Calculated properties

Q: What does PET-OMat-S (machine-learned potential) give for AuNi6Pt (P4/mmm) (remark: without LO-TO splitting)?
A: The top zone-centre optical mode is 251 cm^-1.

Q: What does r²SCAN give for Sc8Fe3RuPd4 (I4/mmm)?
A: The unit cell dimension a is 6.429 Å, the lattice parameter c is 12.80 Å, the crystallographic density Dx is 6.617 g/cc, the avg. NN distance rNN is 2.741 Å, the shortest bond length from Pd to its first coordination sphere is 2.829 Å and the longest Pd bond length in the first coordination shell is 3.214 Å.

Q: What does MS2 give for SrIn2S4 (I422)?
A: The hole conductivity effective mass (directional harmonic mean) is 0.966 m_e.

Q: What does r²SCAN give for Ti4BC (Imma) (at 8 GPa)?
A: The longest Ti bond length in the first coordination shell is 2.146 Å and the volumetric strain is -5.418 %.

Q: What does TM give for As2Te5 (C2/m) (remark: doubtful: it includes the strain energy of another functional's geometry)?
A: The E_form is 0.05 eV per atom.

Task: estimate the HSE06@PBE result for sodium antimony disulfide (NaSbS2) (C2/m).
Answer: calculated bandgap energy 0.77 eV
Measurements on NaSbS2 (monoclinic, C2/c) find a band gap of 1.73 eV (powder, 300 K, UV-Vis diffuse reflectance).

Task: estimate the PBEsol result for AsIn3P2 (I-4m2).
Answer: frequency of the lowest Γ-point optical mode (negative values denote imaginary frequencies) 52.98 cm^-1

Q: What does BEEF-vdW give for Cu7W (Fm-3m) (on the lattice of WCo7)?
A: The net magnetic moment μ is 0.17 μ_B/atom.

Q: What does MACE-MPA-0 (machine-learned potential) give for AsBaSb (P2_1/m) (+0.5% uniaxial strain along [001])?
A: The total energy per atom referenced to zero strain is 0.113 meV per atom and the applied uniaxial stress (σ > 0 for tension) is 0.223 GPa.

Q: What does r²SCAN give for W4Cr9 (R-3m) (-2.4% biaxial strain in the (0001) plane, other dimensions held)?
A: The calculated bandgap energy is 0.00 eV.

Task: estimate the SevenNet-0 (machine-learned potential) result for MoV7 (P4/mmm).
Answer: volume 13.8 Å3/atom

Task: estimate the r²SCAN result for ordered SrZr0.5Ti0.5O3 (P2_1/c).
Answer: mean Ti-site bond distance (CN = 6) 1.970 Å

Task: estimate the LDA result for Ba2CoO6P (Fm-3m) (spins alternating (001) planes) (remark: doubtful: it includes the strain energy of another functional's geometry).
Answer: ΔE vs. the FM-initialized calculation -73.68 meV per Co atom

Task: estimate the CAM-B3LYP result for CuF2O3W (P2_1/m).
Answer: highest spin moment of any atom 0.812 μB

Q: What does r²SCAN give for AlNbTa (P6_3/mmc)?
A: The bulk modulus is 176 GPa.

Task: estimate the HSE06 result for AlB2N2P (P3m1) (at 2 GPa).
Answer: calculated minimum direct energy gap 1.905 eV